Simulation summary

NbVC in Cmmm, No. 65; PET-MAD-S 1.6 (machine-learned potential); volume 12.6 Å³/atom
B-tantala in C2/c, No. 15, at 6 GPa; PBEsol; volume 11.4 Å³/atom [experiment: Ta2O5 (Pmmm) at ambient pressure: volume = 12.73 Å³/atom (diffraction)]
LiNaNb2Se6 in Pmm2, No. 25; PBEsol; volume 27.1 Å³/atom
Be2CdZn2S5 in R3m, No. 160, at 8 GPa; mBEEF; volume 17.0 Å³/atom
SrAgBi in P63/mmc, No. 194; optB88-vdW; volume 30.4 Å³/atom [experiment: volume = 29.10 Å³/atom (diffraction)]
V4MoC4 in I4/m, No. 87; HSEsol+SOC; volume 9.6 Å³/atom
RbCsIn2Se4 in P-6m2; PET-OMAD-S (machine-learned potential); volume 28.9 Å³/atom
rock-salt tin antimonide; PBEsol; volume 28.2 Å³/atom [experiment: volume = 28.79 Å³/atom (diffraction)]
Sn2SiC in P3m1, +2% uniaxial strain along [0001]; mBEEF; volume 21.8 Å³/atom
PbV2O6 (lead metavanadate) in C2/m, No. 12; PBEsol+U (remark: doubtful: it relaxed to a cell whose proportions differ from the given one's by over 8%); volume 14.7 Å³/atom
MgSiO3 (magnesium metasilicate) in Ibam, No. 72; PET-OMat-S (machine-learned potential); volume 14.4 Å³/atom [experiment: MgSiO3 (Pbca): volume = 10.42 Å³/atom (diffraction)]
Ta3Zr2CN4 in P3m1, No. 156; LDA; volume 11.1 Å³/atom
AuSnBi in F-43m; SCAN; volume 26.6 Å³/atom
Ga3Al2BAs6 in P3m1, No. 156, -0.8% biaxial strain in the (0001) plane; CAM-B3LYP; volume 21.0 Å³/atom
AuPd3 in Pmm2, No. 25; EAM (force field); volume 15.4 Å³/atom
PbF4 (lead tetrafluoride) in I4/mmm, No. 139, +1% biaxial strain in the (001) plane; LDA; volume 13.4 Å³/atom [experiment: unstrained PbF4 (I4/mmm): volume = 14.48 Å³/atom (diffraction)]
Sr2AsCl in R-3m, No. 166; PBEsol; volume 30.1 Å³/atom
Cs2InScS4 in P-3m1, No. 164; LDA; volume 24.6 Å³/atom
BeCdGeO4 in I-4, No. 82; SCAN0; volume 11.8 Å³/atom
YScAu2Ga2 in P-3m1, No. 164; r2SCAN+SOC; volume 19.5 Å³/atom
SrGeN2 in I-42d, No. 122; r2SCAN; volume 14.3 Å³/atom
Ti3N4 (titanium(IV) nitride) in C2/m, No. 12; r2SCAN; volume 10.7 Å³/atom
ScFeO3 in Amm2, No. 38; HSE06 (remark: not the ground state); volume 12.8 Å³/atom
chalcopyrite copper aluminum ditelluride; LDA; volume 26.0 Å³/atom